First-principles data

r2SCAN run on GeHfO4 (space group Cmmm) finished: average volume per atom = 11 Å3/atom [experiment: GeHfO4 (I41/a): volume = 10.34 Å³/atom (diffraction)]
LDA run on O6Pb2SnZr (space group Pmm2) finished: calculated band gap = 2.1 eV
r2SCAN run on BBa3O7P (space group P63mc), -0.75% uniaxial strain parallel to [0001] finished: E(ε) − E(0) = 0.419 meV/atom, σ_uniaxial (tensile > 0) = -0.874 GPa
PBE+D3(BJ) run on Bi2O2Se (space group I4/mmm), -3% uniaxial strain along [001] (remark: without LO-TO splitting) finished: highest phonon wavenumber at q = 0 (without LO–TO splitting) = 444 1/cm
PBEsol run on BIn3N4 (space group P3m1) finished: min. optical phonon freq. at Γ (imag. as negative) = -283.4 1/cm
GW (G₀W₀@PBE) run on ordered SnS0.5Se0.5 (space group Pmn21) finished: calculated band gap = 1.0 eV
PBE run on Fe4NbSc (space group P-6m2), pressurized to 2.5 GPa finished: DOS within ~0.4 eV of E_F = 1.042 states/eV per atom, spin polarization near the Fermi level = -4.18 %, largest on-site spin moment = 1.725 μ_B
PBE run on ordered In0.75Ga0.25N (space group Pm), biaxial ε_∥ = +1%, (001) plane finished: largest Ga–ligand distance in the first coordination shell = 2.072 Å, ε_⊥ (normal to the (001) plane) = -0.799 %
LAK run on SrV2As2 (space group P-3m1) (remark: doubtful: it includes the strain energy of another functional's geometry) finished: formation energy = -0.6 eV/atom
PET-OMat-S (machine-learned potential) run on ordered Ni3Ge0.5Si0.5 (space group P4/mmm), biaxial ε_∥ = -1.2%, (001) plane finished: average volume per atom = 11 Å3/atom
r2SCAN run on Nb3VCN3 (space group Pmm2), -2% uniaxial strain along [010] finished: DOS within ~0.2 eV of E_F = 0.511 states/eV per atom
BLYP run on Ti4V4CN7 (space group Amm2) finished: DOS within ~0.4 eV of E_F = 0.612 states/eV per atom, spin polarization near the Fermi level = 14.11 %
PBE0 run on HgZnSiSe2S2 (space group P-4), +3% biaxial strain in the (110) plane, other dimensions held finished: calculated smallest direct gap = 2.871 eV
PBE run on ordered W0.5Mo0.5N (space group P-6m2), biaxial ε_∥ = -1%, (0001) plane finished: cell parameter a = 2.844 Å, unit cell dimension c = 5.814 Å, mass per unit volume = 12.55 g/cm3, avg. NN distance r_NN = 2.176 Å, shortest W–X distance (X in the first shell) = 2.159 Å, largest W–ligand distance in the first coordination shell = 2.159 Å
r2SCAN run on BaO6SnTi2 (space group P4/mmm), at the lattice parameters of SrTi2SnO6 (remark: doubtful) finished: electron effective mass m* = 0.65 m_0
WC run on CuPt-ordered InGaSb2 (space group R3m) (remark: without LO-TO splitting) finished: highest phonon wavenumber at q = 0 (without LO–TO splitting) = 209 1/cm
PBE run on C3Si2Zr (space group P63mc) (remark: without LO-TO splitting) finished: highest phonon wavenumber at q = 0 (without LO–TO splitting) = 844 1/cm
r2SCAN run on MoNa2O4 (space group Fd-3m), +0.5% uniaxial strain parallel to [001] (remark: without LO-TO splitting) finished: highest phonon wavenumber at q = 0 (without LO–TO splitting) = 909 1/cm [experiment: unstrained MoNa2O4 (cubic spinel, Fd-3m): highest zone-centre phonon = 888 cm⁻¹ (powder, 300 K, Raman spectroscopy)]
SevenNet-l3i5 (machine-learned potential) run on Ni2SiV (space group Fm-3m) finished: C11 = 212.6 GPa, C12 = 220.6 GPa, C44 = 43.36 GPa
r2SCAN run on Pd8Pb3Si (space group P-6m2) finished: formation energy = -0.3 eV/atom
rev-vdW-DF2 run on ordered W0.5Mo0.5Te2 (space group C2/m), +0.75% uniaxial strain parallel to [010] finished: average volume per atom = 26 Å3/atom
PBEsol run on CuSn4 (space group I4/mmm), at the lattice parameters of CuIn4 finished: DOS within ~0.2 eV of E_F = 0.453 states/eV per atom
PET-MAD-S 1.6 (machine-learned potential) run on C54 Si2Ti finished: average volume per atom = 14 Å3/atom [experiment: volume = 14.14 Å³/atom (diffraction)]
RPBE run on Rb3MoI6 (space group Fm-3m), at 15 GPa finished: largest on-site spin moment = 2.085 μ_B
PBEsol run on Co2NiSi6 (space group I4/mmm), biaxial ε_∥ = +2%, (001) plane finished: cell parameter a = 3.841 Å, unit cell dimension c = 15.64 Å, mass per unit volume = 4.968 g/cm3, avg. NN distance r_NN = 2.309 Å, shortest Ni–X distance (X in the first shell) = 2.336 Å, largest Ni–ligand distance in the first coordination shell = 2.336 Å
PBEsol run on ordered Cd0.5Zn0.5S (space group P-4m2) finished: mass per unit volume = 4.612 g/cm3, avg. NN distance r_NN = 2.380 Å, cell parameter a = 3.927 Å, unit cell dimension c = 5.647 Å, average nearest-neighbor distance at the 4-coordinate S site = 2.421 Å
Stillinger-Weber (force field) run on Cd2SeTe2Zn (space group Imm2) finished: compression modulus = 51 GPa
PBE run on GaInN4Y2 (space group R3m), at the lattice parameters of Y2ScInN4 finished: electron effective mass m* = 0.31 m_0
PBE run on ordered In0.75Ga0.25P (space group Cm), biaxial ε_∥ = -1%, (100) plane finished: largest In–ligand distance in the first coordination shell = 2.585 Å, ε_⊥ (normal to the (100) plane) = 0.480 %
PBE run on AsGa2In3P4 (space group R3m) finished: average volume per atom = 25 Å3/atom
rev-vdW-DF2 run on ordered HfS0.25Se1.75 (space group P3m1), +2% biaxial (0001) strain at constant perpendicular cell length finished: E(ε) − E(0) = 8.242 meV/atom, ⟨σ_∥⟩ (tension positive) = 2.644 GPa
PBEsol run on Ag6GaSb (space group Pmm2) (remark: without LO-TO splitting) finished: highest phonon wavenumber at q = 0 (without LO–TO splitting) = 164 1/cm